Computed values

MACE-MPA-0+D3(BJ) (machine-learned potential) run on SnSi4C5 (P3m1) (remark: without LO-TO splitting) finished: top zone-centre optical mode = 847 cm⁻¹
DFT (PBE) run on Sb2FeGaO6 (R3), (0001) in-plane biaxial strain of -1.5% finished: largest local spin magnetic moment μ_spin = 3.933 μB, E_strain = 4.738 meV atom⁻¹, average in-plane stress (σxx + σyy)/2 (tensile > 0) = -3.661 GPa
DFT (PBEsol) run on Cd2SeTe (Cm), +1% biaxial strain in the (001) plane finished: directionally averaged hole effective mass (harmonic mean) = 0.128 m0, E_strain = 1.232 meV atom⁻¹, average in-plane stress (σxx + σyy)/2 (tensile > 0) = 0.754 GPa
DFT (PBEsol) run on AuCuAl4 (Cccm), +2.4% uniaxial strain parallel to [100] finished: maximum first-shell bond length around copper = 2.644 Å, mean strain normal to the load axis = -0.837 %
HSE03 run on Bi2SSeTe, two-dimensional structure, in-plane strain: +1.5%, biaxial (remark: doubtful) finished: CBM depth below vacuum = 4.73 eV
DFT (PBEsol) run on anti-K2NiF4-type Ba4As2O, (100) in-plane biaxial strain of +1.6% finished: average electron effective mass = 0.20 m0
PET-MAD-S 1.6 (machine-learned potential) run on Cd3S2Te (P-3m1) (remark: without LO-TO splitting) finished: top zone-centre optical mode = 256 cm⁻¹
r2SCAN meta-GGA run on 6H-ZnSe (P63mc), -1.5% uniaxial strain along [1-100] finished: average electron effective mass = 0.13 m0; vs experiment: unstrained ZnSe (zincblende): electron mass = 0.17 m_e (density-of-states)
DFT (PBEsol) run on rutile SnO2, -1% uniaxial strain parallel to [100] finished: mean atomic volume = 12.2 Å^3/atom; vs experiment: unstrained SnO2 (P42/mnm): volume = 11.91 Å³/atom (diffraction)
optB88-vdW run on V3Cr3Ga2 (Pmm2) finished: D(E) averaged from about 0.2 eV below to about 0.2 eV above EF = 1.041 states/eV per atom
SCAN run on ZrSnSe4, two-dimensional structure (remark: doubtful) finished: work function Φ = 6.16 eV
WC run on Pd4SiGe3 (I4mm), -1.6% uniaxial strain parallel to [100] finished: D(E) averaged from about 0.2 eV below to about 0.2 eV above EF = 0.269 states/eV per atom, E_strain = 2.569 meV atom⁻¹, applied uniaxial stress (σ > 0 for tension) = -3.556 GPa
PBE0 run on B20 CoSi (P2_13), (001) in-plane biaxial strain of +3% (remark: doubtful: the step to a band edge, which was taken from another method's bands, may not hold here) finished: theoretical band gap Eg = 0.78 eV
DFT-LDA run on MgSc2Ga2 (P4/mbm), (001) in-plane biaxial strain of +1.5% finished: D(E) averaged from about 0.2 eV below to about 0.2 eV above EF = 0.781 states/eV per atom
HSE06@PBE run on BaCaF4 (R-3m) finished: theoretical Eg^dir = 8.854 eV
DFT (PBEsol) run on Fe2CoNi (P4/mmm), -0.75% uniaxial strain parallel to [100] finished: cell parameter along the c axis = 3.425 Å, density ρ = 8.826 g/cc, mean nearest-neighbor separation = 2.461 Å, minimum first-shell distance around Fe = 2.461 Å, maximum first-shell bond length around iron = 2.510 Å, mean strain normal to the load axis = 0.274 %
GFN1-xTB (tight binding) run on Ge3SiC2 (P3m1), at 4 GPa finished: mean atomic volume = 16.7 Å^3/atom
GW (G₀W₀@PBE) run on Y2HfGeO7 (Cm) finished: theoretical Eg^dir = 6.217 eV
DFT (PBE) run on CuZr (Cm), (010) in-plane biaxial strain of -3% finished: unit cell dimension a = 6.344 Å, cell length b = 8.534 Å, cell parameter along the c axis = 5.198 Å, density ρ = 7.532 g/cc, mean nearest-neighbor separation = 2.656 Å, minimum first-shell distance around Cu = 2.594 Å; vs experiment: unstrained CuZr (amorphous): density = 7.3 g/cm³ (melt-spun metallic glass ribbon)
r²SCAN+rVV10 run on PtN6H12O4 (C2/m) (remark: doubtful: the cells may be in different spin or electronic states, so their differences needn't come from the stated change) finished: formation energy per atom = -0.38 eV atom⁻¹
DFT (PBEsol) run on antiperovskite Mn3GaC, ferromagnetic finished: magnetization M = 0.78 μB/atom; vs experiment: Mn3GaC (cubic perovskite, Pm-3m): saturation moment per atom = 0.852 μB (ferromagnetic cubic phase)
PET-MAD-S 1.6 (machine-learned potential) run on Ti6CN5 (P2/m), +2.25% shear, axes [010] and [100] finished: E_strain = 2.364 meV atom⁻¹, shear stress τ = 3.539 GPa
DFT (PBEsol) run on YScIn2N4 (Pmmm) finished: maximum first-shell bond length around nitrogen = 2.390 Å
DFT (PBEsol) run on In3Al3N5P (P3m1), (0001) in-plane biaxial strain of +1.6% finished: mean atomic volume = 14.2 Å^3/atom
DFT (PBEsol) run on Mn2Fe2PtNi3 (Amm2), [100] axis strained by +1%, remaining dimensions unchanged finished: D(E) averaged from about 0.2 eV below to about 0.2 eV above EF = 0.973 states/eV per atom, spin polarization near the Fermi level = -23.60 %, largest local spin magnetic moment μ_spin = 3.133 μB, E_strain = 0.754 meV atom⁻¹, applied uniaxial stress (σ > 0 for tension) = 2.848 GPa
SevenNet-0 (machine-learned potential) run on tetragonal BaTiO3, (100) in-plane biaxial strain of +3% finished: lowest zone-center optical phonon frequency (negative if imaginary) = -234.9 cm⁻¹
LDA (VWN) run on Cu2TlSe2 (I4/mmm), -1.2% biaxial strain in the (100) plane finished: D(E) averaged from about 0.2 eV below to about 0.2 eV above EF = 0.459 states/eV per atom
DFT-LDA run on tetragonal perovskite RbTaO3 (P4mm) (remark: doubtful) finished: directionally averaged hole effective mass (harmonic mean) = 1.395 m0
PBE+rVV10L run on CoNi3Ge2Si2 (P4mm), [001] axis strained by +1.6%, remaining dimensions unchanged finished: theoretical band gap Eg = 0.00 eV
r2SCAN meta-GGA run on Ti5SnAs6 (C2/m) finished: formation energy per atom = -0.75 eV atom⁻¹
HSE06 hybrid DFT run on BN, two-dimensional structure, in-plane strain: +2.4%, biaxial finished: theoretical band gap Eg = 5.67 eV
PBE+D3(BJ) run on NbReS2Se2 (P3m1) finished: formation energy per atom = -0.66 eV atom⁻¹